Computed values

AgTlTe2 [I-42d, tetragonal] / DFT-PBEsol / atomic volume: 34.1 Å³ per atom [measured: AgTlTe2 (I-4m2): volume 29.23 Å³/atom (diffraction)]